According to r²SCAN, CaH₂ (Fm3̄m) has a volume per atom of 13.3 Å³ per atom. Measurements on CaH2 (Pnma) find a volume of 11.98 Å³/atom (diffraction).
At the HSE level, Mo3Bi (Pm-3n) shows a calculated VBM–CBM gap of 0.00 eV.
According to GGA-PBEsol, Al₂Ru (I4/mmm) (ε_[110] = -1.5%, uniaxial) has a frequency of the lowest Γ-point optical mode (negative values denote imaginary frequencies) of 253.8 cm^-1.
At the WC level, Al₂MgO₄ spinel (ε_[111] = -4.5%, uniaxial) shows a calculated VBM–CBM gap of 5.18 eV.